1. TlGaPAs in Pmm2, +2% axial strain along [001] at fixed cross-section: PET-MAD-S 1.6 (machine-learned potential) (remark: without LO-TO splitting) highest phonon wavenumber at q = 0 (without LO–TO splitting) 298 1/cm
2. Na2KBiF6 in Fm-3m: PW91 effective mass of electrons 1.38 m0
3. wurtzite AlSb: DFT-r2SCAN (remark: without LO-TO splitting) highest phonon wavenumber at q = 0 (without LO–TO splitting) 325 1/cm; vs observed: AlSb (F-43m): highest zone-centre phonon 319 cm⁻¹ (infrared reststrahlen reflectivity)
4. La4Y2O9 in C2/m, under 5 GPa: DFT-r2SCAN effective mass of electrons 1.17 m0
5. Ga2Al2N3As in P3m1, +2% strain applied along the [11-20] axis: PBE+D4 mean atomic volume 13.4 Å3/atom
6. LaBiAl2O6 in I-42m, +1.5% uniaxial strain along [100], other dimensions held: DFT-PBEsol effective mass of electrons 0.30 m0
7. ordered In0.5Al0.5N in R3m: DFT-PBE mean atomic volume 13.3 Å3/atom
8. HfZrSeS3O2, isolated sheet: DFT (LDA) (remark: doubtful) electron affinity χ 4.36 eV